How well do first-principles methods describe C5H8O4 (C2/c)?

Volume
- calculated, r²SCAN+rVV10: 8.05 Å³/atom
- measured: 8.69 Å³/atom (130 K, diffraction)